First-principles data

WTaCSi (R3m, no. 160) by PW91 => density of electronic states g(E) within roughly 0.2 eV on either side of the Fermi level 0.729 states/eV per atom, Fermi velocity averaged over the Fermi surface 4.142 10⁵ m/s
niobium nitride (P63mc, no. 186) by revPBE => density of electronic states g(E) within roughly 0.2 eV on either side of the Fermi level 0.298 states/eV per atom, Fermi velocity averaged over the Fermi surface 3.245 10⁵ m/s
Ta4WC5 (C2/m, no. 12) by GGA-PBEsol => density of electronic states g(E) within roughly 0.2 eV on either side of the Fermi level 0.324 states/eV per atom
Fe2PtPd (Pmmm) by PW91 => density of electronic states g(E) within roughly 0.2 eV on either side of the Fermi level 0.636 states/eV per atom, Fermi velocity averaged over the Fermi surface 4.469 10⁵ m/s, spin polarisation near the Fermi level -45.93 %, highest spin moment of any atom 2.887 Bohr magnetons
MoMn5Ir2 (Amm2, no. 38), ε_biax = +1.6% in the (010) plane by GGA-PBE => density of electronic states g(E) within roughly 0.2 eV on either side of the Fermi level 1.170 states/eV per atom
IrCoNi2Si4 (Pm, no. 6), ε_biax = -1.2% in the (001) plane by GGA-PBE => density of electronic states g(E) within roughly 0.2 eV on either side of the Fermi level 0.349 states/eV per atom
Cu6GaBi (Pmm2, no. 25) by AM05 => density of electronic states g(E) within roughly 0.2 eV on either side of the Fermi level 0.285 states/eV per atom
Fe5Co3 (Im-3m, no. 229), ε_biax = -3% in the (111) plane by GGA-PBEsol => density of electronic states g(E) within roughly 0.2 eV on either side of the Fermi level 0.574 states/eV per atom, spin polarisation near the Fermi level -32.92 %, highest spin moment of any atom 2.614 Bohr magnetons, strain energy per atom 31.17 meV per atom, mean in-plane stress σ∥ (positive = tensile) -15.32 GPa
Pd3Sn (Pmmn, no. 59) by DFT-LDA => density of electronic states g(E) within roughly 0.2 eV on either side of the Fermi level 0.371 states/eV per atom
κ-carbide Fe3AlC by GGA-PBE => density of electronic states g(E) within roughly 0.2 eV on either side of the Fermi level 0.934 states/eV per atom, spin polarisation near the Fermi level -55.27 %, highest spin moment of any atom 1.076 Bohr magnetons
AlBP2 (P-3m1, no. 164) by r²SCAN => density of electronic states g(E) within roughly 0.2 eV on either side of the Fermi level 0.270 states/eV per atom
SnZrSe2Te2, sheet, +2.4% biaxial strain in its plane by GGA-PBE (remark: doubtful) => density of electronic states g(E) within roughly 0.2 eV on either side of the Fermi level 0.243 states/eV per atom
PtPdSi2 (Pmn21, no. 31) by DFT-LDA => density of electronic states g(E) within roughly 0.2 eV on either side of the Fermi level 0.227 states/eV per atom
LiPb (P4/mmm) by WC => density of electronic states g(E) within roughly 0.2 eV on either side of the Fermi level 0.345 states/eV per atom, Fermi velocity averaged over the Fermi surface 13.39 10⁵ m/s
Na2Au (I4/mcm, no. 140) by DFT-LDA => density of electronic states g(E) within roughly 0.2 eV on either side of the Fermi level 0.288 states/eV per atom
TaMo (Cmmm) by GGA-PBE => density of electronic states g(E) within roughly 0.2 eV on either side of the Fermi level 0.714 states/eV per atom, Fermi velocity averaged over the Fermi surface 6.584 10⁵ m/s
Ga3PSb2 (P3m1, no. 156), constrained to the Ga3AsSb2 lattice by DFT-LDA => density of electronic states g(E) within roughly 0.2 eV on either side of the Fermi level 0.049 states/eV per atom
K2Ge2CS (P3m1) by r²SCAN => density of electronic states g(E) within roughly 0.2 eV on either side of the Fermi level 0.653 states/eV per atom
CuWS3Se (P3m1), at 3 GPa by GGA-PBE => density of electronic states g(E) within roughly 0.2 eV on either side of the Fermi level 0.615 states/eV per atom
RuTiCN (P63mc, no. 186), external pressure of 4 GPa by GGA-PBEsol => density of electronic states g(E) within roughly 0.2 eV on either side of the Fermi level 0.446 states/eV per atom
gamma′-Cu3Al, ε_biax = +1% in the (010) plane by r²SCAN => density of electronic states g(E) within roughly 0.2 eV on either side of the Fermi level 0.314 states/eV per atom
Ta2NbSi6 (C222, no. 21), biaxially strained by +2.4% in the (001) plane, cell otherwise fixed by GGA-PBEsol => density of electronic states g(E) within roughly 0.2 eV on either side of the Fermi level 0.361 states/eV per atom
rock-salt tantalum carbide by GGA-PBEsol => density of electronic states g(E) within roughly 0.2 eV on either side of the Fermi level 0.313 states/eV per atom, Fermi velocity averaged over the Fermi surface 9.610 10⁵ m/s, Voigt–Reuss–Hill shear modulus 231.0 GPa, Young's modulus (Voigt–Reuss–Hill average) 567.0 GPa, elastic tensor component C11 781.8 GPa, elastic tensor component C12 128.6 GPa [experiment: shear modulus = 216 GPa (room-temperature experiment of Brown et al. 1966), Young's modulus = 560 GPa, C11 = 595 GPa (B1, single crystal, ultrasonics), C12 = 150 GPa (B1, single crystal, neutron data)]
rock-salt niobium carbide (Fm-3m, no. 225) by WC+SOC => density of electronic states g(E) within roughly 0.2 eV on either side of the Fermi level 0.365 states/eV per atom, Fermi velocity averaged over the Fermi surface 8.021 10⁵ m/s